SiO₂ (silica) (P6₃22) by HSE06@PBE → computed band gap 7.25 eV [experimental value: SiO2 (amorphous, fused silica): band gap = 9.0 eV (298 K)]
GeTe (germanium telluride) (F-43m) by DFT (PBEsol) → volume 36.4 Å³ per atom [experimental value: GeTe (Fm-3m): volume = 27.27 Å³/atom (diffraction)]
HgMgSeTe (Pmm2), in the HgCdSeTe lattice by PBE0 → computed band gap 1.65 eV
HgNiO2 (R-3m) by DFT (PBEsol) → density 9.861 g/cm³, mean distance to the nearest neighbour 2.137 Å, lattice constant a 2.853 Å, lattice constant c 20.88 Å, mean distance from the Hg site to its 6 nearest neighbours 2.853 Å
Ti3NbO8 (Immm) by r2SCAN meta-GGA (remark: doubtful) → density of states within about 0.4 eV of the Fermi level 0.357 states/eV per atom
BaZrO₃ (barium zirconate) (I4/mcm) by HSE06@PBE → computed band gap 4.98 eV [experimental value: BaZrO3 (Pm-3m): band gap = 5.1 eV (powder, UV-vis diffuse reflectance)]
Cd₄SeTe₃ (Pmm2), -4.5% biaxial strain parallel to (100) by r2SCAN meta-GGA → mean electron mass 0.10 electron masses
Zr2N2O (I4/mmm) by MACE-MPA-0 (machine-learned potential) → elastic Debye temperature 279.1 K
Sb₂Se₂Te, 2D sheet, ε_biax = +3% in plane by DFT (PBE) → mean in-plane stress, positive in tension 2.178 N/m
SnWS₂Se₂ (Cm) by HSEsol → computed band gap 0.00 eV
CaH₂O₂ (P-3m1), +4.5% biaxial strain parallel to (0001) by PBE+D3(BJ) (remark: doubtful) → shortest distance from H to its first shell of neighbours 0.974 Å, longest distance from H to its first shell of neighbours 0.974 Å
W₃MoO₁₂ (Pmm2) by PET-MAD-S 1.6 (machine-learned potential) → volume 14.0 Å³ per atom
TaWS₄ (P-6m2) by DFT-LDA → energy of formation -1.18 eV per atom
MgTiO₃ (magnesium titanate) (C2/c) by optB88-vdW → energy of formation -3.31 eV per atom [experimental value: MgTiO3 (R-3): formation enthalpy = -1570 kJ/mol (298 K, Kubaschewski's thermochemical tables)]
Ga₂AlNP₂ (Imm2), at a pressure of 10 GPa by DFT (PBE) (remark: without LO-TO splitting) → top optical phonon 599 cm⁻¹
PtAu (P-6m2) by revPBE (remark: without LO-TO splitting) → top optical phonon 161 cm⁻¹
3C-SiC (F-43m) by HSE06 hybrid DFT → computed band gap 2.53 eV [experimental value: band gap = 2.39 eV (3C)]
LiLaSb₂O₇ (I-4m2), -3% biaxial strain parallel to (001) by DFT-LDA → volume 13.0 Å³ per atom
Cd₂BiCl (R3m) by PBE+D3(BJ) → volume 34.8 Å³ per atom
BaAl₄ (I4/mmm), biaxially strained by +4.5% in the (001) plane, cell otherwise fixed by DFT-LDA → lowest optical phonon at the zone centre (negative if imaginary) 64.84 cm⁻¹
NdS (neodymium monosulfide) (Fm-3m) by DFT (PBEsol) → net moment 1.81 μB per atom
PbTa₂O₆ (lead metatantalate) (Pnma), uniaxial strain ε = +0.8% along [001] by DFT (PBEsol) → lattice constant a 11.03 Å, lattice constant b 7.636 Å, lattice constant c 5.711 Å, density 9.186 g/cm³, mean distance to the nearest neighbour 2.013 Å, shortest distance from Pb to its first shell of neighbours 2.551 Å
tetragonal Nb₅Ge₃ by DFT (PBE) → density of states within about 0.4 eV of the Fermi level 0.552 states/eV per atom
GeSi5N8 (Pm), -2.4% biaxial strain in the (001) plane by DFT (PBE) → energy relative to the unstrained cell 17.97 meV/atom, mean in-plane stress, positive in tension -11.06 GPa
Pb3Hg3Se2Te4 (P3m1) by HSE06 hybrid DFT → computed band gap 0.88 eV
TlBGaAl₂As₅ (R3m) by PET-OMat-S (machine-learned potential) (remark: without LO-TO splitting) → top optical phonon 595 cm⁻¹
PbSeO₄ (lead selenate) (C2/c) by DFT (PBEsol) (remark: doubtful) → mean electron mass 1.10 electron masses
Mn₅Fe₅B₄Si₂ (Cm), -1% biaxial strain parallel to (001) by DFT (PBEsol) → lattice constant a 7.684 Å, lattice constant b 10.02 Å, lattice constant c 5.479 Å, density 7.213 g/cm³, mean distance to the nearest neighbour 2.083 Å, shortest distance from Fe to its first shell of neighbours 2.099 Å
MgZnTe₂ (P-4m2), in the CdZnTe₂ lattice by B3LYP → computed smallest direct gap 2.834 eV
CdNiSeTe (R3m) by PET-OMat-S (machine-learned potential) → shear modulus (Hill average) 7.99 GPa, Young's modulus (Hill average) 22.78 GPa, elastic constant C11 57.84 GPa, elastic constant C12 42.52 GPa, elastic constant C13 46.74 GPa, elastic constant C33 82.25 GPa
In₄AlP₂Sb₃ (Imm2), +1% biaxial strain parallel to (001) by r2SCAN meta-GGA → lattice constant a 4.424 Å, lattice constant b 4.454 Å, lattice constant c 30.65 Å, density 5.024 g/cm³, mean distance to the nearest neighbour 2.670 Å, shortest distance from Al to its first shell of neighbours 2.497 Å
ScHf2Zr (Pmm2) by PET-OMat-S (machine-learned potential) → energy of formation 0.00 eV per atom